formula, space group, theory, computed band gap [eV], measured
stishovite (SiO2), P42/mnm, LDA, 5.69, "optical gap = 8.75 eV (single crystal, 290 K, optical absorption threshold)"